## HgPbO3 [R32, rhombohedral]
DFT-PBEsol results
volume: 14.8 Å³/atom

## ordered Cd0.6Hg0.4S0.6Se0.4 [R3m, rhombohedral], (0001) in-plane biaxial strain of -1.5%
DFT-r2SCAN results
volume: 26.6 Å³/atom

## GeC [Cm, monoclinic]
GFN1-xTB (tight binding) results
volume: 12.9 Å³/atom

## T-La2CuO4 [I4/mmm, tetragonal]
vdW-DF-cx results
volume: 13.3 Å³/atom
experiment: La2CuO4 (Cmce): volume = 13.63 Å³/atom (diffraction)

## PdNi [R-3m, rhombohedral], [11-20] axis strained uniaxially by -1.5%
DFT-PBE results
volume: 13.3 Å³/atom

## ordered Co2Si0.75Ge0.25 [Pm, monoclinic], AFM stacking of FM (010) layers
DFT-PBEsol results
volume: 10.4 Å³/atom

## cubic perovskite SrTiO3, under an applied pressure of 12 GPa
rigid-ion Morse (force field) results
volume: 11.4 Å³/atom
experiment: SrTiO3 (Pm-3m) at ambient pressure: volume = 11.91 Å³/atom (diffraction)

## In4GaAs2Sb3 [R3m]
PET-OMat-S (machine-learned potential) results
volume: 32.7 Å³/atom

## ordered Cd0.5Zn0.5O [P3m1, trigonal], under an applied pressure of 10 GPa
PET-OMat-S+D3(BJ) (machine-learned potential) results
volume: 13.2 Å³/atom

## rutile SnO2 [P42/mnm], -1.2% biaxial strain in the (110) plane
DFT-PBEsol results
volume: 11.9 Å³/atom
experiment: unstrained SnO2 (P42/mnm): volume = 11.92 Å³/atom (diffraction)

## SnGeSi2O8 [Cmmm], -0.8% biaxial strain in the (001) plane
DFT-PBE results
volume: 9.5 Å³/atom

## Cd2Co3O5 [I-4m2, tetragonal]
DFT-PBEsol results
volume: 12.8 Å³/atom